Computed values

* MoTi, film, in (010) orientation,, ≈12-Å-thick layer, film plane {110} in the underlying cubic frame, outermost Ti exchanged for Ni: PBE work function 4.19 eV
* zincblende SiGe, N_Ge defect, on 1 of 16 sublattice sites: PBE lattice constant a 5.521 Å, mean distance from the doped site to its 4 nearest neighbours 2.026 Å, change in volume per atom -4.051 %
* V₂Mn₂O₇ (space group C2/m): LDA volume 11.5 Å³/atom; vs experimental value: volume 12.85 Å³/atom (diffraction)
* Ge₂Sn (space group P3̄m1): PET-OMAD-S (machine-learned potential) volume 26.6 Å³/atom